We ran v2-sregTM on Rb₃AsS₄ (I4̄3m, cubic) and found that its hole mass (harmonic mean over directions) is 1.926 m_e.

We ran r²SCAN+D3(BJ) on SrPbCl₆ (R3̄m, rhombohedral) (same cell size and shape as SrPtCl₆) (remark: doubtful) and found that its hole mass (harmonic mean over directions) is 0.594 m_e.

We ran DFT (PBEsol) on NbWMn₄ (P3̄m1, trigonal) and found that its bulk modulus is 295 GPa.

We ran optB88-vdW on La2GeBr2 (R-3m) and found that its lowest optical phonon at the zone centre (negative if imaginary) is 66.22 cm⁻¹.

When Nb₃Mo₂Cu₂ (R3m, rhombohedral) is calculated with DFT (r2SCAN), the lattice constant a is 2.781 Å, the lattice constant c is 50.04 Å, the density is 8.887 g/cm³, the mean distance to the nearest neighbour is 2.705 Å, the shortest distance from Cu to its first shell of neighbours is 2.517 Å and the longest distance from Cu to its first shell of neighbours is 2.781 Å.

When CsBaHgBi (F4̄3m, cubic) (same cell size and shape as RbBaHgBi) is calculated with WC, the calculated smallest direct gap is 0.877 eV.

We ran hybrid DFT (HSE06) on Hf3N4 (Pnma) and found that its volume is 12.1 Å³ per atom. In the lab, Hf3N4 (I-43d) shows a volume of 10.75 Å³/atom (diffraction).

When Y3As2Bi (P-3m1) (P3m1 order with 33% unlike pairs) is calculated with MS-PBEl (remark: doubtful: it includes the strain energy of another functional's geometry), the energy relative to the P-3m1 order with 33% unlike pairs is -0.443 meV/atom.

We ran DFT (PBEsol) on scheelite-type BaWO4 (I41/a) and found that its volume is 16.6 Å³ per atom.

When Sn2MnTe4 (R-3m) (on the lattice of Ge2MnTe4) is calculated with vdW-DF-cx, the net moment is 0.52 μB per atom.

When Hf₂Ti₂In (Pmmm, orthorhombic) is calculated with HLE17, the density of states within about 0.2 eV of the Fermi level is 1.360 states/eV per atom.

When PdAu5Cu4 (Cmmm) is calculated with DFT (r2SCAN), the elastic Debye temperature is 223.3 K.

When V₆WFe (Amm2, orthorhombic) ((001) biaxial strain, ε = +1%) is calculated with DFT (PBEsol), the volume is 12.9 Å³ per atom.

When In₄PBi₂Sb (I4̄, tetragonal) is calculated with DFT (r2SCAN), the reflectance at 589 nm is 39.71 %, the refractive index at 589 nm is 3.483, the extinction coefficient at 589 nm is 1.735, the refractive index at 193 nm is 0.874 and the extinction coefficient at 193 nm is 2.116.

We ran r²SCAN+D3(BJ) on CBrAs (R3m, rhombohedral) and found that its volume is 29.8 Å³ per atom.

When an ultrathin sheet of TiSSe is calculated with DFT (PBEsol), the lowest optical phonon at the zone centre (negative if imaginary) is 140.0 cm⁻¹.

When IF5 (Cmc21) (at 4 GPa) is calculated with HSE06+D3, the volume is 13.9 Å³ per atom. In experiments on IF5 (C2/c) at ambient pressure, the volume is 15.91 Å³/atom (diffraction).

We ran DFT (PBEsol) on SrCaTiO₄ (Cmcm, orthorhombic) (same cell size and shape as SrCaGeO₄) (remark: doubtful) and found that its hole mass (harmonic mean over directions) is 1.335 m_e.

We ran hybrid DFT (HSE06) on delafossite YCuO₂ (R3̄m, rhombohedral) ((0001) biaxial strain, ε = +2%) and found that its lattice constant a is 3.592 Å, its lattice constant c is 16.91 Å, its density is 4.861 g/cm³, its mean distance to the nearest neighbour is 1.942 Å, its shortest distance from Y to its first shell of neighbours is 2.301 Å and its longest distance from Y to its first shell of neighbours is 2.301 Å. Experimentally, unstrained YCuO2 (delafossite, R-3m) has a = 3.533, c = 17.136 Å.

We ran mBEEF on Ni₂CuSn (Pmmn, orthorhombic) and found that its volume is 12.8 Å³ per atom. Measurements on Ni2CuSn (Fm-3m) find a volume of 13.05 Å³/atom (diffraction).

We ran DFT (r2SCAN) on Hf4Co2NiPt (Pmm2) and found that its volume is 16.4 Å³ per atom.

We ran DFT (PBEsol) on Hf₂RhZn₃ (P4mm, tetragonal) and found that its density of states within about 0.2 eV of the Fermi level is 0.666 states/eV per atom.

When Y₅Zn₃ (P6₃/mcm, hexagonal) is calculated with DFT (PBEsol), the energy of formation is -0.18 eV per atom.

We ran hybrid DFT (HSE06) on TiNiSi3 (Cmmm) and found that its density of states within about 0.2 eV of the Fermi level is 0.195 states/eV per atom.